r²SCAN+SOC predicts that TaNbV2N4 (space group P-6m2) has a density of states within about 0.4 eV of the Fermi energy of 0.287 states/eV per atom.
optB88-vdW gives Nb4W5 (space group I4/mmm) a density of states within about 0.4 eV of the Fermi energy of 0.623 states/eV per atom.
HSE06 predicts that the neutral Ti vacancy (site 1 of 2) in Ti4GaC2S (space group P-6m2) (periodic cell with 32 atoms) has a density of states within about 0.4 eV of the Fermi energy of 0.279 states/eV per atom.
HSE06 gives the neutral Sn vacancy in AuInSn (space group P63mc) (periodic cell with 24 atoms) a density of states within about 0.4 eV of the Fermi energy of 0.372 states/eV per atom.
optB88-vdW predicts that Pt4Cu5Ge (space group P-1) has a density of states within about 0.4 eV of the Fermi energy of 0.334 states/eV per atom.
HSE06 predicts that 1T-PtSe2 (space group P-3m1) has a density of states within about 0.4 eV of the Fermi energy of 0.148 states/eV per atom.
GGA-PBEsol predicts that a neutral Si vacancy (site 7 of 8) in TiPt4Pd3Si8 (space group Pm) (32-atom cell) has a density of states within about 0.4 eV of the Fermi energy of 0.403 states/eV per atom.
HSE06 predicts that the neutral Pt vacancy in Pt3In8Ga (space group Pm-3m) (periodic cell with 24 atoms) has a density of states within about 0.4 eV of the Fermi energy of 0.303 states/eV per atom.
Experiment gives CoPt (P4/mmm) an ordered moment of 1.7 μB (for Co, on a powder). HSE06 predicts that L10 CoPt has a density of states within about 0.4 eV of the Fermi energy of 0.368 states/eV per atom, a DOS spin polarization near EF of -39.05 % and a maximum spin magnetic moment on a single atom of 2.454 μB.
PBEsol+SOC predicts that Y3Sc2Sb3 (space group P63/mcm) has a density of states within about 0.4 eV of the Fermi energy of 0.852 states/eV per atom.
rev-vdW-DF2 predicts that Sc substituting for Nb in C15 NbCr2 (space group Fd-3m) (1 in 8) has a density of states within about 0.4 eV of the Fermi energy of 0.980 states/eV per atom.
GGA-PBEsol predicts that a neutral Sc interstitial in MgScSe2 (space group P-3m1) (periodic cell with 36 atoms) has a density of states within about 0.4 eV of the Fermi energy of 0.421 states/eV per atom.
GGA-PBEsol gives Y2PtNi3Si4 (space group P-4m2) a density of states within about 0.4 eV of the Fermi energy of 0.467 states/eV per atom.
optB88-vdW gives La2PtNi4Sb3 (space group C222) a density of states within about 0.4 eV of the Fermi energy of 0.749 states/eV per atom.
HSE06 gives the neutral C vacancy (site 3 of 3) in Ti5Nb3C4 (space group Cm) (periodic cell with 24 atoms) a density of states within about 0.4 eV of the Fermi energy of 0.465 states/eV per atom.
GGA-PBEsol gives Pt2PdF9 (space group P321) (remark: doubtful: a missing or small moment may come from starting with too little spin, or none) a density of states within about 0.4 eV of the Fermi energy of 0.454 states/eV per atom.
HSE06 gives the neutral O vacancy (next to 1 Cr, 1 Mn and 1 Te) in MnCr2TeO8 (space group Cmmm) (periodic cell with 24 atoms) (remark: not the ground state) a density of states within about 0.4 eV of the Fermi energy of 0.094 states/eV per atom, a DOS spin polarization near EF of 99.94 %, a total spin moment per cell of 18 μB and a maximum spin magnetic moment on a single atom of 3.394 μB.
HSE06 predicts that Mg on the Sn site (next to 10 Nb and 2 Ta) in Ta2Nb10Sn3As (space group Pmmm) (1 out of 6) has a density of states within about 0.4 eV of the Fermi energy of 0.785 states/eV per atom.
WC predicts that Ge on the Ni site in awaruite (Ni3Fe) (1 out of 24) has a density of states within about 0.4 eV of the Fermi energy of 0.897 states/eV per atom, a DOS spin polarization near EF of -61.01 % and a maximum spin magnetic moment on a single atom of 2.876 μB.
HSE06 gives a neutral Pd vacancy (site 5 of 5) in WPd12In3 (space group P4/mmm) (32-atom cell) a density of states within about 0.4 eV of the Fermi energy of 0.289 states/eV per atom.
LDA predicts that B19 TiPd (space group Pmma) has a density of states within about 0.4 eV of the Fermi energy of 1.206 states/eV per atom.
HSE06 gives As on the Si site in SrAg2GeSi (space group I4mm) (1 out of 5) a density of states within about 0.4 eV of the Fermi energy of 0.250 states/eV per atom.
GGA-PBEsol predicts that the neutral Al vacancy in TiPdZnAl (space group F-43m) (periodic cell with 32 atoms) has a density of states within about 0.4 eV of the Fermi energy of 0.470 states/eV per atom.
HSE06 gives InAl5 (space group P4/mmm) a density of states within about 0.4 eV of the Fermi energy of 0.393 states/eV per atom.
mBEEF gives Co on the Fe site in TiNbFe4 (space group F-43m) (1 out of 16) (remark: doubtful) a density of states within about 0.4 eV of the Fermi energy of 0.899 states/eV per atom, a DOS spin polarization near EF of -23.11 %, a total spin moment per cell of 24.31 μB and a maximum spin magnetic moment on a single atom of 2.322 μB.
r²SCAN gives the neutral Si vacancy (site 5 of 5) in Ni31Si12 (space group P321) (periodic cell with 43 atoms) a density of states within about 0.4 eV of the Fermi energy of 0.721 states/eV per atom.
r²SCAN predicts that Si substituting for Ga in Mg5GaSn (space group P4/mmm) (1 in 8) (remark: doubtful) has a density of states within about 0.4 eV of the Fermi energy of 0.248 states/eV per atom.
r²SCAN+rVV10 predicts that a neutral Co-on-Ru antisite (site 2 of 2) in Ru3Rh2CoAl6 (space group Immm) (periodic cell with 24 atoms) has a density of states within about 0.4 eV of the Fermi energy of 0.309 states/eV per atom.
WC gives Ni substituting for Fe (site 4 of 4) in Fe13Co2Pt (space group P4/mmm) (7.69% Ni) a density of states within about 0.4 eV of the Fermi energy of 0.730 states/eV per atom, a DOS spin polarization near EF of -44.66 %, a total spin moment per cell of 36.92 μB and a maximum spin magnetic moment on a single atom of 2.732 μB.
r²SCAN gives Ni5SiAs (space group P4/mmm) a density of states within about 0.4 eV of the Fermi energy of 0.514 states/eV per atom.
r²SCAN predicts that neutral H at an interstitial site in Hf5NbN6 (space group P-6m2) (periodic cell with 48 atoms) has a density of states within about 0.4 eV of the Fermi energy of 0.229 states/eV per atom.
GGA-PBEsol gives a neutral Re-on-Li antisite in LiNbO3-type LiReO3 (periodic cell with 40 atoms) a density of states within about 0.4 eV of the Fermi energy of 0.464 states/eV per atom.